Simulation summary

GGA-PBEsol run on As4BGa2In (space group Cm) finished: modulus of rigidity (Hill average) = 42.33 GPa, Hill Young's modulus EH = 106.4 GPa, Poisson's ratio νH in the Hill approximation = 0.257, calculated Vickers hardness (empirical relation) = 6.391 GPa, longitudinal wave velocity of the polycrystalline aggregate = 4.861 km/s, aggregate shear-wave velocity VS = 2.781 km/s
PET-OMat-S (machine-learned potential) run on AuGa4Ru2 (space group I4/mmm) finished: C11 = 134.7 GPa, C12 = 153.1 GPa, C13 = 98.79 GPa, C33 = 224.3 GPa, C44 = 55.03 GPa
PET-OMat-S+D3(BJ) (machine-learned potential) run on ordered In0.5Ga0.5S (space group P3m1) (remark: without LO-TO splitting) finished: ω_max(Γ) = 321 1/cm
MACE-MPA-0 (machine-learned potential) run on AgRuVZn (space group F-43m) (remark: doubtful: the cell is unstable against strain in DFT) finished: bulk modulus K = 153 GPa
DFT-LDA run on AlAs2In3Sb2 (space group Pmm2), +2% uniaxial strain along [010] finished: strain energy Es = 2.543 meV per atom, uniaxial stress (+ tensile, − compressive) = 1.396 GPa
r²SCAN run on ordered Sr0.75Ca0.25Se2 (space group P2), +2.4% uniaxial strain along [001], other dimensions held (remark: without LO-TO splitting) finished: ω_max(Γ) = 248 1/cm
HISS run on AlGaO6Y2 (space group P2_1/c) finished: computed VBM–CBM gap = 8.3 eV
SevenNet-0 (machine-learned potential) run on HgMnS2 (space group P3m1) finished: modulus of rigidity (Hill average) = 13.03 GPa, Hill Young's modulus EH = 35.98 GPa, C11 = 67.80 GPa, C12 = 43.90 GPa, C13 = 37.08 GPa, C33 = 78.72 GPa
GGA-PBEsol run on As3Ba (space group C2/m) finished: wavenumber of the lowest-lying optical phonon at the Brillouin zone centre (negative if imaginary) = 42.82 1/cm
r2SCAN+D3(BJ)-ATM run on CdI4Li2 (space group P-42m), +2.4% biaxial strain in the (001) plane finished: average volume per atom = 36 A^3/atom
SCAN run on BiTe (space group Fm-3m) finished: average volume per atom = 33 A^3/atom; vs observed: volume 33.85 Å³/atom (diffraction)
HSE run on CoO2Pd delafossite, at 5 GPa finished: density of states N(E) averaged over approximately EF ± 0.2 eV = 0.076 states/eV per atom